First-principles data

| compound | space group | system | measured | functional | remark | result |
|---|---|---|---|---|---|---|
| hexagonal Ba3(BO3)As | P63/mmc, No. 194 | - | - | HSE06 | - | largest eigenvalue of the κl tensor at 300 K (HSE06 + BTE) 1.56 W m-1 K-1 |
| tetragonal AgMg2AlS4 | I-42m, No. 121 | - | - | HSE06 | - | largest eigenvalue of the κl tensor at 300 K (HSE06 + BTE) 4.16 W m-1 K-1 |
| tetragonal CuAlTe2 | I-42d, No. 122 | temperature: 300 | thermal conductivity 5.6 W/(m K) (300 K, less the electrons' part) | HSE06 | - | largest eigenvalue of the κl tensor at 300 K (HSE06 + BTE) 8.47 W m-1 K-1; average isotopically pure lattice thermal conductivity at 300 K (BTE, HSE06) 8.53 W m-1 K-1; four-phonon scattering rate normalized to the total rate for heat-carrying phonons at 300 K (BTE at the HSE06 level) 16.2 %; phonon MFP at 50% of cumulative κL at 300 K from the HSE06 Boltzmann transport equation 137.4 nm; κph(300 K) along a from HSE06 Boltzmann transport calculations 8.33 W m-1 K-1; lattice thermal conductivity along the b axis at 300 K from the Boltzmann transport equation with HSE06 8.33 W m-1 K-1 |
| monoclinic Ca2Mg(BO3)2 | C2/m, No. 12 | - | - | HSE06 | - | largest eigenvalue of the κl tensor at 300 K (HSE06 + BTE) 3.27 W m-1 K-1 |
| tetragonal Cu6ZnFe2Sn3S12 | I-4, No. 82 | temperature: 300 | - | HSE06 | without scattering by spins, k-mesh untested | largest eigenvalue of the κl tensor at 300 K (HSE06 + BTE) 7.19 W m-1 K-1; average isotopically pure lattice thermal conductivity at 300 K (BTE, HSE06) 7.00 W m-1 K-1; κph(300 K) along a from HSE06 Boltzmann transport calculations 7.19 W m-1 K-1; lattice thermal conductivity along the b axis at 300 K from the Boltzmann transport equation with HSE06 7.19 W m-1 K-1; lattice part of the thermal conductivity parallel to c at 300 K (Boltzmann transport theory, HSE06 hybrid DFT) 6.48 W m-1 K-1 |
| Al4CO4 | Cmc21 | temperature: 300, grain: 2000 | - | HSE06 | - | largest eigenvalue of the κl tensor at 300 K (HSE06 + BTE) 60.63 W m-1 K-1; average isotopically pure lattice thermal conductivity at 300 K (BTE, HSE06) 48.63 W m-1 K-1; four-phonon scattering rate normalized to the total rate for heat-carrying phonons at 300 K (BTE at the HSE06 level) 3.2 %; phonon MFP at 50% of cumulative κL at 300 K from the HSE06 Boltzmann transport equation 204.4 nm; κph(300 K) along a from HSE06 Boltzmann transport calculations 60.63 W m-1 K-1; lattice thermal conductivity along the b axis at 300 K from the Boltzmann transport equation with HSE06 37.91 W m-1 K-1 |
| tetragonal Cu2BeGeS4 | I-4, No. 82 | temperature: 300 | - | HSE06 | - | largest eigenvalue of the κl tensor at 300 K (HSE06 + BTE) 7.36 W m-1 K-1; average isotopically pure lattice thermal conductivity at 300 K (BTE, HSE06) 7.42 W m-1 K-1; four-phonon scattering rate normalized to the total rate for heat-carrying phonons at 300 K (BTE at the HSE06 level) 11.1 %; phonon MFP at 50% of cumulative κL at 300 K from the HSE06 Boltzmann transport equation 157.5 nm; κph(300 K) along a from HSE06 Boltzmann transport calculations 7.36 W m-1 K-1; lattice thermal conductivity along the b axis at 300 K from the Boltzmann transport equation with HSE06 7.36 W m-1 K-1 |
| rhombohedral CdGa4As4S | R3m, No. 160 | temperature: 300 | - | HSE06 | - | largest eigenvalue of the κl tensor at 300 K (HSE06 + BTE) 20.37 W m-1 K-1; average isotopically pure lattice thermal conductivity at 300 K (BTE, HSE06) 17.39 W m-1 K-1; four-phonon scattering rate normalized to the total rate for heat-carrying phonons at 300 K (BTE at the HSE06 level) 11.1 %; phonon MFP at 50% of cumulative κL at 300 K from the HSE06 Boltzmann transport equation 107.8 nm; κph(300 K) along a from HSE06 Boltzmann transport calculations 20.37 W m-1 K-1; lattice thermal conductivity along the b axis at 300 K from the Boltzmann transport equation with HSE06 20.37 W m-1 K-1 |
| orthorhombic Y2BeO4 | Pnma, No. 62 | temperature: 300 | - | HSE06 | - | largest eigenvalue of the κl tensor at 300 K (HSE06 + BTE) 5.24 W m-1 K-1; average isotopically pure lattice thermal conductivity at 300 K (BTE, HSE06) 4.16 W m-1 K-1; four-phonon scattering rate normalized to the total rate for heat-carrying phonons at 300 K (BTE at the HSE06 level) 13.8 %; phonon MFP at 50% of cumulative κL at 300 K from the HSE06 Boltzmann transport equation 28.0 nm; κph(300 K) along a from HSE06 Boltzmann transport calculations 3.58 W m-1 K-1; lattice thermal conductivity along the b axis at 300 K from the Boltzmann transport equation with HSE06 5.24 W m-1 K-1 |
| orthorhombic BaCu2O3 | Cmmm, No. 65 | temperature: 300 | - | HSE06 | without scattering by spins | largest eigenvalue of the κl tensor at 300 K (HSE06 + BTE) 7.79 W m-1 K-1; average isotopically pure lattice thermal conductivity at 300 K (BTE, HSE06) 6.04 W m-1 K-1; κph(300 K) along a from HSE06 Boltzmann transport calculations 7.79 W m-1 K-1; lattice thermal conductivity along the b axis at 300 K from the Boltzmann transport equation with HSE06 6.96 W m-1 K-1; lattice part of the thermal conductivity parallel to c at 300 K (Boltzmann transport theory, HSE06 hybrid DFT) 3.27 W m-1 K-1 |
| chalcopyrite AgAlS2 | - | temperature: 300 | - | HSE06 | - | largest eigenvalue of the κl tensor at 300 K (HSE06 + BTE) 1.48 W m-1 K-1; average isotopically pure lattice thermal conductivity at 300 K (BTE, HSE06) 1.44 W m-1 K-1; four-phonon scattering rate normalized to the total rate for heat-carrying phonons at 300 K (BTE at the HSE06 level) 28.7 %; phonon MFP at 50% of cumulative κL at 300 K from the HSE06 Boltzmann transport equation 26.3 nm; κph(300 K) along a from HSE06 Boltzmann transport calculations 1.48 W m-1 K-1; lattice thermal conductivity along the b axis at 300 K from the Boltzmann transport equation with HSE06 1.48 W m-1 K-1 |
| YSbO4 | P-1 | - | - | HSE06 | - | largest eigenvalue of the κl tensor at 300 K (HSE06 + BTE) 6.24 W m-1 K-1 |